Computed values

## MnCd intermetallic (space group No. 221)
PW91 results
mean density of states in a window of roughly ±0.4 eV centred on E_F: 0.656 states/eV per atom
largest local magnetic moment (spin contribution): 3.668 Bohr magnetons

## Mg4Hg3O7 (space group R-3m)
r²SCAN results
remark: doubtful
mean density of states in a window of roughly ±0.4 eV centred on E_F: 0.050 states/eV per atom

## Zr₃NbC₄ (zirconium niobium carbide) (space group No. 166)
GGA-PBEsol results
cell volume per atom: 12.3 Å³/atom

## NbW₃Se₅Te₃ (space group No. 8), +2% biaxial strain in the (100) plane
PBE+D3(BJ) results
a-axis lattice constant: 26.41 angstrom
cell length b: 3.467 angstrom
c: 6.005 angstrom
density: 8.823 g/cm³
⟨d_NN⟩: 2.600 angstrom
shortest bond length from Te to its first coordination sphere: 2.720 angstrom

## TiFe (space group Pm-3m)
r²SCAN results
cell volume per atom: 12.7 Å³/atom
measured: volume = 13.18 Å³/atom (diffraction)

## SnNBr, ultrathin sheet
GGA-PBE results
⟨d_NN⟩: 2.352 angstrom
thickness between the outermost atoms: 5.980 angstrom
a-axis lattice constant: 3.599 angstrom
cell length b: 4.183 angstrom
mean distance d_avg of the 4 nearest atoms from the Sn site: 2.187 angstrom

## AlTaO₄ (aluminum tantalum oxide) (space group No. 12), -2.25% uniaxial strain along [010], other dimensions held
HSE06@PBE results
calculated direct gap E_g,dir: 6.466 eV

## CdS (cadmium sulfide) (space group No. 194)
PET-OMAD-S (machine-learned potential) results
energy difference ΔE with respect to the zincblende phase: 131.7 meV/atom

## B2 NiAl (space group No. 221)
PET-OMat-S (machine-learned potential) results
remark: without LO-TO splitting
top zone-centre optical mode: 293 cm⁻¹

## ZrCl₂ (zirconium chloride) (space group No. 225)
GGA-PBE results
mean density of states in a window of roughly ±0.2 eV centred on E_F: 1.720 states/eV per atom
⟨v_F⟩: 1.568 10⁵ m/s

## Mg₂CdSn₅Se₈ (magnesium cadmium tin selenide) (space group No. 6), +2.4% biaxial strain in the (001) plane
rev-vdW-DF2 results
energy difference ΔE with respect to the unstrained lattice: 4.003 meV/atom
mean in-plane stress σ_∥ (positive = tensile): 0.962 GPa

## ordered Sn₀.₂₅Si₀.₂₅Ge₀.₅ (space group No. 25), at 2 GPa
GGA-PBE results
cell volume per atom: 25.0 Å³/atom

## Rb₂Te (rubidium telluride) (space group No. 225), on the lattice of K2Te
r²SCAN results
⟨d_NN⟩: 3.544 angstrom
mean distance d_avg of the 4 nearest atoms from the Rb site: 3.544 angstrom

## ScBN2 (space group P-6m2)
DFT-LDA results
remark: doubtful: it includes the strain energy of another functional's geometry
ΔE_f: -0.33 eV atom⁻¹

## Hg2B (space group P42/mnm)
SCAN results
remark: doubtful: it includes the strain energy of another functional's geometry
ΔE_f: 0.80 eV atom⁻¹

## NbFeSb half-Heusler
HSE results
calculated VBM–CBM gap: 1.22 eV
measured: band gap = 0.51 eV (at an unstated temperature, from high-temperature transport measurements)

## CoCl₂ (cobalt chloride), ultrathin sheet
PW91 results
valence band maximum below the vacuum level: 6.28 eV

## K₅AgS₃ (potassium silver sulfide) (space group No. 189), on the lattice of K5AgSe3
GGA-PBE results
calculated VBM–CBM gap: 1.02 eV

## PtPdZn₂ intermetallic (space group No. 47), +2% biaxial strain in the (001) plane
LDA+SOC results
calculated VBM–CBM gap: 0.00 eV

## GeF₄ (space group No. 139)
PBE+D3(BJ) results
cell volume per atom: 12.7 Å³/atom
measured: GeF4 (I-43m): volume = 16.50 Å³/atom (diffraction)

## Hg2MgSe2Te (space group Immm)
WC results
ΔE_f: -0.50 eV atom⁻¹

## Ag₅CuSn₂ intermetallic (space group No. 25)
GGA-PBE results
largest Ag–ligand distance in the first coordination shell: 3.112 angstrom

## CdSnO₂ (cadmium tin oxide) (space group No. 129)
HSEsol results
calculated direct gap E_g,dir: 1.932 eV

## ordered Hf₀.₅Ti₀.₅N (space group No. 123)
GGA-PBE results
mean density of states in a window of roughly ±0.4 eV centred on E_F: 0.386 states/eV per atom